Simulation summary

Task: estimate the MACE-MPA-0 (machine-learned potential) result for monoclinic In2GeHfO7 (Cm).
Answer: frequency of the lowest Γ-point optical mode (negative values denote imaginary frequencies) 78.78 cm-1

Q: What does DFT-PBEsol give for AgInBi (Imm2)?
A: The average volume per atom is 24.0 Å³ per atom.

Q: What does DFT (r2SCAN) give for LaYLu2O6 (P4/mmm)?
A: The frequency of the lowest Γ-point optical mode (negative values denote imaginary frequencies) is -247.0 cm-1.

Q: What does DFT-PBE give for Ba2SbVO6 (Amm2)?
A: The D_calc is 3.687 g/cm3, the ⟨dNN⟩ is 1.962 Å, the lattice parameter a is 7.830 Å, the lattice parameter b is 6.161 Å, the c lattice constant is 10.14 Å and the average distance from the Ba site to its 5 nearest neighbors is 2.636 Å.

Task: estimate the DFT-PBEsol result for rhombohedral Pb3BeS3Se (R3m).
Answer: hole effective mass (harmonic mean over directions) 0.576 m_0

Q: What does PET-OMat-S (machine-learned potential) give for tetragonal Ti2RbPCl6 (P4/mmm)?
A: The elastic modulus C44 is 15.34 GPa.

Measurements on unstrained GdTaO4 (C2/c) find a saturation moment per atom of 1.147 μB (powder, saturating magnetisation at 2 K and 9 T).
Task: estimate the DFT-PBEsol result for M'-type gadolinium tantalate (+4.5% biaxial strain parallel to (100)).
Answer: magnetization M 1.17 μB per atom

Task: estimate the DFT-PBEsol result for GaBAs2 (R3m) (on the lattice of GaBP2).
Answer: ⟨dNN⟩ 2.084 Å and mean distance between the As site and its first-shell neighbors 2.122 Å

Task: estimate the DFT-PBE result for Ti3Cr2N5 (C2/m) (+1.6% biaxial strain in the (010) plane).
Answer: magnetization M 0.42 μB per atom

Experimentally, unstrained YTaO4 (C2/c) has a band gap of 5.0 eV (transmittance).
Q: What does DFT-PBE give for M'-yttrium tantalate (P2/c) (+1% [010] uniaxial strain)?
A: The theoretical smallest valence-to-conduction band gap at the same k-point is 4.393 eV.

Measurements on RuSi (phase not stated) find a formation enthalpy of -67 kJ/mol (298 K).
Task: estimate the SevenNet-l3i5 (machine-learned potential) result for B2 ruthenium monosilicide.
Answer: formation energy from the elements -0.64 eV per atom

Q: What does DFT (r2SCAN) give for a two-dimensional (2D) nanosheet of GaS (gallium(II) sulfide) (uniaxially strained in-plane by +6%, normal to a shortest lattice vector)?
A: The strain energy per atom is 25.17 meV per atom and the 2D uniaxial stress σ (positive in tension) is 4.814 N/m.

When unstrained GaN (F-43m) is measured, the highest zone-centre phonon is 552 cm⁻¹.
Task: estimate the Stillinger-Weber (force field) result for cubic gallium nitride (+1.5% [111] uniaxial strain) (remark: without LO-TO splitting).
Answer: ω_max(Γ) 862 cm-1

As measured, SrHfO3 (Pm-3m) has a = 4.08 Å (perovskite, cubic perovskite cell). As measured, SrHfO3 (orthorhombic perovskite, Pnma) has a density of 7.6 g/cm³.
Q: What does DFT-PBEsol give for cubic strontium hafnate (Pm-3m)?
A: The D_calc is 7.613 g/cm3, the ⟨dNN⟩ is 2.215 Å, the lattice parameter a is 4.092 Å and the average distance from the Hf site to its 6 nearest neighbors is 2.046 Å.

Q: What does PBE+D3(BJ) give for rhombohedral InScSe2Te (R3m) (remark: without LO-TO splitting)?
A: The ω_max(Γ) is 257 cm-1.

Q: What does TPSS give for cubic GaAuPtLi (F-43m)?
A: The average volume per atom is 15.3 Å³ per atom.

Q: What does PET-OMAD-S (machine-learned potential) give for tetragonal Ga2InP2As (I-4m2)?
A: The average volume per atom is 22.7 Å³ per atom.

Task: estimate the DFT-PBE result for a two-dimensional (2D) nanosheet of Sb2STe2 (strained +2.4% along both in-plane axes).
Answer: electron effective mass 0.14 m_0

Q: What does MACE-MPA-0 (machine-learned potential) give for trigonal SnHfCa2Te6 (P-3m1) (P = 3 GPa)?
A: The average volume per atom is 30.6 Å³ per atom.

Task: estimate the PBE+SOC result for trigonal PbGe2 (P3m1) (at the lattice parameters of SnGe2).
Answer: near-Fermi-level density of states (DOS, window half-width ≈ 0.4 eV) 0.204 states/eV per atom

In experiments on ZrH2 (I4/mmm), the formation enthalpy is -166 kJ/mol (at 298 K, by solution calorimetry).
Q: What does DFT-PBE give for epsilon-zirconium dihydride (I4/mmm)?
A: The formation energy from the elements is -0.58 eV per atom.

Task: estimate the DFT-PBEsol result for tetragonal Ta7ZrC8 (I4/mmm) (+2.4% biaxial strain parallel to (001)).
Answer: average volume per atom 11.6 Å³ per atom

Experiment gives SrTiO3 (Pm-3m) an electronic permittivity of 5.1 (cubic perovskite, single crystal, ellipsometry).
Q: What does DFT-PBE give for cubic strontium titanate?
A: The mean high-frequency relative permittivity is 6.234.

Task: estimate the DFT-PBE result for zinc-blende Si0.5Ge0.5.
Answer: lattice parameter a 5.613 Å, D_calc 3.784 g/cm3, ⟨dNN⟩ 2.430 Å, minimum distance from Si to its nearest neighbors 2.430 Å and longest Si bond length in the first coordination shell 2.430 Å